DFT results

alpha′-Ag3In; PBE; length of lattice vector a 4.235 Å; ρ 9.582 g/cm³; mean NN distance 2.995 Å; minimum atomic pair distance r_min 2.995 Å; vs expt.: a = 4.144 Å (diffraction)
In4Te2SeS (P3m1), Br substituting for Se, 1 in 4; PBE+D3(BJ); length of lattice vector a 4.185 Å; unit cell dimension c 16.89 Å; average distance from the dopant site to its 3 nearest neighbors 2.874 Å; ΔV/V (per-atom volumes) 1.307 %